First-principles data

hybrid DFT (HSE06) run on rhombohedral Ca2 Pd3 Si1 (#166) finished: elastic stiffness c33 = 188.5 GPa, elastic stiffness c44 = 21.06 GPa, ν (Hill average) = 0.334
mBEEF run on orthorhombic Fe2 Pt3 (#43) finished: magnetization M = 1.55 μB/atom
hybrid DFT (HSE06) run on chalcopyrite silver aluminium telluride, Rh-for-Al substitution (Rh_Al), substitution level 1/8 finished: computed max. energy gap near E_F = 0.456 eV, total magnetic moment per cell = 2 μ_B, largest atomic spin magnetic moment = 0.935 μ_B; vs measured: undoped AgAlTe2 (I-42d): band gap 2.27 eV (300 K, room-temperature measurement quoted from Tell et al.)
optB88-vdW run on ZrRhSn (P-62c), Ir substituting for Rh (9-fold site), 1 in 12 (remark: doubtful: it includes the strain energy of another functional's geometry) finished: substitution energy = 0.16 eV
r²SCAN+D3(BJ) run on K2CdSn (Cmcm), neutral Sn-on-Cd antisite, 32-atom cell (remark: doubtful: the moment doesn't fit the electron count, so bands are partly filled on this k-mesh) finished: total magnetic moment per cell = 1.25 μ_B, largest atomic spin magnetic moment = 0.177 μ_B
HSEsol run on tetragonal Ag1 Sc4 Zn1 (#123), (110) surface plane, t_film = 6.9 Å (remark: doubtful: it includes the strain energy of another functional's geometry) finished: surface energy σ = 1.22 J/m2
PET-OMAD-S (machine-learned potential) run on In3Ga2Al2As7 (I-4m2), neutral Al vacancy, 28-atom cell, from the pure elements finished: formation energy E_f = 3.47 eV
DFT (PBEsol) run on InAlPAs (P2221) finished: cell volume per atom = 24.0 Å3/atom
PET-OMAD-S (machine-learned potential) run on tetragonal C4 Nb1 Ta2 Ti1 (#99) finished: cell volume per atom = 10.7 Å3/atom
DFT (LDA) run on orthorhombic Ge1 Hf1 Ni1 (#62), (010) surface plane, t_film = 7.7 Å finished: work function φ = 4.60 eV
DFT (PBEsol) run on monoclinic Mg2 Pb3 S3 Se2 (#8), neutral S vacancy (V_S) (site 1 of 3), periodic cell with 30 atoms finished: computed HOMO-LUMO energy gap ΔE_HL = 0.180 eV
MACE-MPA-0 (machine-learned potential) run on tetragonal Al8 Au1 (#139) finished: cell volume per atom = 16.4 Å3/atom